DFT results

Experiment gives Ta4AlC3 (P63/mmc) a bulk modulus of 261 GPa (high-pressure X-ray diffraction). Ta$_{4}$AlC$_{3}$ MAX phase was studied in rVV10, where its bulk modulus equals 231 GPa.
In the lab, MnS2 (Pa-3) shows a bulk modulus of 76 GPa (hauerite, static compression). hauerite (manganese disulphide) (Pa$\bar{3}$) was studied in AM05, where its bulk modulus equals 162 GPa.
As measured, TmPO4 (I41/amd) has a bulk modulus of 144 GPa (zircon, 300 K, high-pressure XRD). TmPO4 (I41/amd) was studied in BEEF-vdW, where its bulk modulus equals 140 GPa.
In experiments on RbF (Fm-3m), the bulk modulus is 27 GPa (rocksalt, adiabatic). Within r2SCAN0, rock-salt RbF (Fm-3m) is found to have a bulk modulus of 31 GPa.
As measured, CoP3 (Im-3) has a bulk modulus of 152 GPa (skutterudite). Within rVV10, CoP3 (Im-3) is found to have a bulk modulus of 136 GPa.
As measured, LaRu4Sb12 (Im-3) has a bulk modulus of 98 GPa (filled skutterudite). LaRu$_{4}$Sb$_{12}$ (Im$\bar{3}$) was studied in HSE06+D3, where its bulk modulus equals 126 GPa.
When B6O (R-3m) is measured, the bulk modulus is 180 GPa. Within BEEF-vdW, α-hexaboron monoxide is found to have a bulk modulus of 226 GPa.
When CaGeO3 (Pnma) is measured, the bulk modulus is 194 GPa (orthorhombic perovskite, single crystal, high-pressure single-crystal X-ray diffraction). orthorhombic calcium metagermanate perovskite (r2SCAN-optimized structure) was studied in RPA, where its bulk modulus equals 210 GPa.
When Ti2O3 (R-3c) is measured, the bulk modulus is 207.6 GPa (adiabatic). corundum-type dititanium trioxide was studied in revPBE, where its bulk modulus equals 200 GPa.
Experiment gives LaGaO3 (Pnma) a bulk modulus of 165 GPa (second-order Birch-Murnaghan fit to published V-P data). orthorhombic lanthanum gallium oxide was studied in PET-MAD, Reuss's bound at 300 K, on a structure that the potential relaxed and DFT didn't, where its bulk modulus equals 163 GPa.
As measured, BaTiO3 (Pm-3m) has a bulk modulus of 200 GPa (cubic perovskite). cubic perovskite barium titanium oxide was studied in revTPSS, where its bulk modulus equals 175 GPa.
As measured, CeVO4 (I41/amd) has a bulk modulus of 125 GPa (zircon, powder, 300 K, high-pressure synchrotron XRD). Within MS2, CeVO4 (I41/amd) is found to have a bulk modulus of 109 GPa.
In experiments on CoSb3 (Im-3), the bulk modulus is 81 GPa (skutterudite). cobalt triantimonide skutterudite was studied in PBE0, where its bulk modulus equals 95 GPa.
Within revTPSS, CsCl-type TmCd (Pm-3m) is found to have a bulk modulus of 69 GPa.
Measurements on Al2O3 (R-3c) find a bulk modulus of 253 GPa (trigonal). alpha-aluminium oxide was studied in PBEsol, where its bulk modulus equals 242 GPa.
In the lab, V (Im-3m) shows a bulk modulus of 161.9 GPa (isothermal). V (Im-3m) was studied in optB88-vdW, where its bulk modulus equals 186 GPa.